Simulation summary

Calculations on CsMnSe₂ [I4̄2d] with r2SCAN meta-GGA yield a mean atomic volume of 32.8 Å³/atom.

Calculations on AuInMoS₄ [P2₁] with r2SCAN+rVV10 yield a mean atomic volume of 21.3 Å³/atom.

With r2SCAN meta-GGA, we obtain for BeAlBO₄ [Cmcm] a density of 3.62 g/cm³, a ΔE vs. competing phases of 99 meV atom⁻¹ and a cohesive energy of the solid of 6.41 eV atom⁻¹.

Calculations on La₄Cu₄O₉ [Pm] with r2SCAN+U yield a largest site-resolved magnetic moment of 0.61 μB, a μ_0M_s of 0.00 T and an energetic preference for ferromagnetism over the lowest-lying alternative ordering of -29 meV per magnetic atom.

With r2SCAN+rVV10, we obtain for Zr₂As₂Te [Pnma] a magnetic moment per atom of 0.00 μB per atom.

With r2SCAN meta-GGA, we obtain for Rh₂FeIn [P4/mmm] a bulk modulus K of 192 GPa.

With r2SCAN+rVV10, we obtain for CsVSe2 [I-42d] a magnetic moment per atom of 0.50 μB per atom.

Calculations on MgMn₄Ge₃ [Cmcm] with r2SCAN meta-GGA yield an E_form of -0.17 eV atom⁻¹.

With r2SCAN meta-GGA, we obtain for MnIrB [Amm2] a shear modulus G of 104 GPa and an E-modulus of 270 GPa.

With r2SCAN+rVV10, we obtain for Ac₂O₂Se (011̄1) [P3̄m1] an E_vac − E_VBM of 4.57 eV.

Calculations on ZrOSe [P4/nmm] with AFQMC on cohesion (with the RPA's size correction) yield an AFQMC atomization energy per atom of 6.45 eV atom⁻¹ and a proportion of the cohesion energy arising from correlation effects of 35 %.

In the lab, FeSn2 (I4/mcm) shows a volume of 18.92 Å³/atom (295 K, diffraction). Calculations on FeSn₂ (iron distannide) [I4/mcm] with r2SCAN meta-GGA yield a mean atomic volume of 19.2 Å³/atom.

Calculations on YMo₂N₅ [C2] with r2SCAN meta-GGA yield a mean atomic volume of 16.3 Å³/atom.

Experiment gives GaSb (F-43m) a bulk modulus of 56.5 GPa. With r2SCAN+rVV10, we obtain for GaSb (gallium(III) antimonide) [R3̄m] a bulk modulus K of 54 GPa.

Calculations on SrMn2SiAs [I4mm] with r2SCAN meta-GGA yield a largest site-resolved magnetic moment of 3.61 μB, a μ_0M_s of 0.00 T, an unsigned degree of spin polarisation at EF of 0.00 % and an energetic preference for ferromagnetism over the lowest-lying alternative ordering of -193 meV per magnetic atom.

Calculations on Al₂NbO₅ [P1̄] with r2SCAN meta-GGA yield a magnetic moment per atom of 0.00 μB per atom.

Calculations on Ga₆B [P1] with r2SCAN meta-GGA yield a density of 5.80 g/cm³, a ΔE vs. competing phases of 70 meV atom⁻¹, a cohesive energy of the solid of 3.25 eV atom⁻¹ and a DOS at the Fermi level of 0.17 per eV per atom.

With HSE06 hybrid DFT, we obtain for Na₆WO₆ [R3̄] a computed smallest direct band-gap energy Eg,dir of 4.51 eV and a computed band-gap energy (incl. SOC) of 4.47 eV.

With r2SCAN+U, we obtain for Mn₂SiO₅ [P1̄] an E_form of -2.36 eV atom⁻¹.

Calculations on YZr₂NbO₈ [Fmm2] with r2SCAN meta-GGA yield a mean atomic volume of 11.8 Å³/atom.

Calculations on Fe₁₁O₁₆ [Cmc2₁] with r2SCAN+U yield a bulk modulus K of 176 GPa.

With r2SCAN meta-GGA, we obtain for Ba₃Cu₂Ga [Cmcm] a density of 4.47 g/cm³, a ΔE vs. competing phases of 19 meV atom⁻¹, a cohesive energy of the solid of 2.96 eV atom⁻¹ and a DOS at the Fermi level of 0.65 per eV per atom.

With r2SCAN meta-GGA, we obtain for Mo₂Re₂H₃ (101̄2) [P3̄m1] a specific surface energy of 2.71 J m-2.

With r2SCAN+rVV10, we obtain for Pt₂GaSe₅F [Cm] an E_form of -0.83 eV atom⁻¹.

Calculations on Th₂TcMn₃ [R3̄m] (double counting: fixed, kelvin: 600) with PBEsol+DMFT at 600 K with a fixed double counting, paramagnetic yield a paramagnetic DMFT band gap of 0.0 eV, a largest long-lived local moment of the paramagnet along a single axis from dynamical mean-field theory of 3.00 μB and a highest DMFT-calculated instantaneous local moment along the quantization axis of 3.31 μB.

Calculations on ZnW₂O₆ [Pmn2₁] with r2SCAN+U yield a shear modulus G of 74 GPa and an E-modulus of 191 GPa.

Calculations on Li₃GeS₂ [P2/m] with r2SCAN meta-GGA yield a mean atomic volume of 17.9 Å³/atom.

With HSE06 hybrid DFT, we obtain for Ta₂S₅ [C2/m] a computed bandgap of 0.99 eV.

With r2SCAN+DMFT at 600 K with a fixed double counting, we obtain for HfTi₇MnB₁₈ [C2] a magnetic-ion contribution to the states at the poorer edge of the DMFT gap (0 if there is no gap or a wide band sets it) of 0.00 %.

In experiments on Fe4N (P-43m), the volume is 10.89 Å³/atom (diffraction). With r2SCAN meta-GGA, we obtain for Fe₄N (tetrairon mononitride) [Cmce] a mean atomic volume of 10.9 Å³/atom.

Calculations on HgGe₂Bi₂ [P1] with r2SCAN+rVV10 yield a density of 8.64 g/cm³, a ΔE vs. competing phases of 38 meV atom⁻¹, a cohesive energy of the solid of 2.75 eV atom⁻¹ and a DOS at the Fermi level of 0.06 per eV per atom.

Calculations on Pb7SnTe8 [Fm-3m] with r2SCAN+rVV10 yield a density of 7.93 g/cm³, a ΔE vs. competing phases of 2 meV atom⁻¹ and a cohesive energy of the solid of 3.29 eV atom⁻¹.